| Formula | Symmetry | Case | lab value | Functional | Remark | Result |
|---|---|---|---|---|---|---|
| Sr3CrN3 | P63/m | +3% uniaxial strain along [1-100] | - | DFT-PBE | - | DOS within ~0.4 eV of E$_{F}$ 0.258 states/eV per atom; strain energy 2.575 meV per atom; σ (uniaxial, tension positive) 1.345 GPa |
| trigonal Pb6 S1 Se2 Te3 | P3m1, #156 | - | - | PET-OMat-S (machine-learned potential) | doubtful: it relaxed to a cell whose proportions differ from the given one's by over 8% | average volume per atom 42.2 Å^3/atom |
| monoclinic C7 Sn1 | Cm, #8 | - | - | GFN1-xTB (tight binding) | doubtful: it relaxed to a cell whose proportions differ from the given one's by over 8% | calculated E$_{gap}$ 0.00 eV |
| orthorhombic Hg1 Sr1 | Cmcm, #63 | - | - | WC | - | calculated E$_{gap}$ 0.00 eV |
| rhombohedral ordered Rb$_{0.5}$Na$_{0.5}$O$_{4}$Br | R3m, #160 | - | - | PBE+D3(BJ) | doubtful | formation energy from the elements -0.36 eV atom⁻¹ |
| orthorhombic ordered PbGeSe$_{0.5}$Te$_{1.5}$ | Pmmm, #47 | - | - | DFT-r2SCAN | doubtful: the gap is so narrow that the bands may be crossed or inverted | calculated E$_{gap}$ 0.08 eV |
| trigonal Ba1 C1 Cd2 Se1 | P3m1, #156 | - | - | DFT-PBEsol | - | formation energy from the elements -0.04 eV atom⁻¹ |
| hexagonal In1 Mn1 O3 | P6$_{3}$/mmc, #194 | - | - | DFT-PBEsol | not the ground state | lattice parameter a 3.366 Å; lattice parameter c 11.75 Å; mass per unit volume 6.273 g cm⁻³; ⟨d$_{NN}$⟩ 1.980 Å; smallest first-neighbour distance of oxygen 1.922 Å; first-shell O bond distance (max.) 1.943 Å |
| trigonal La1 Lu1 O3 | P3m1, #156 | (0001) in-plane biaxial strain of -1.6% | La1 Lu1 O3 (Pnma): optical gap 5.6 eV (at an unstated temperature, on a single crystal) | DFT-HSE06 | - | calculated E$_{gap}$ 5.71 eV |
| tetragonal O5 V2 | I4/mmm, #139 | - | - | DFT (LDA) | - | DOS within ~0.2 eV of E$_{F}$ 0.315 states/eV per atom |
| monoclinic Co1 Ge4 Pt3 | Pm, #6 | (001) in-plane biaxial strain of +0.75% | - | DFT-r2SCAN | doubtful: the average over energy may be far from the value at the Fermi level itself, and can even change the other way | DOS within ~0.2 eV of E$_{F}$ 0.323 states/eV per atom |
| beta-AgBiSe$_{2}$ | - | - | AgBiSe2 (P-3m1): band gap 0.6 eV (at an unstated temperature) | PBE+D3 | - | calculated E$_{gap}$ 0.18 eV |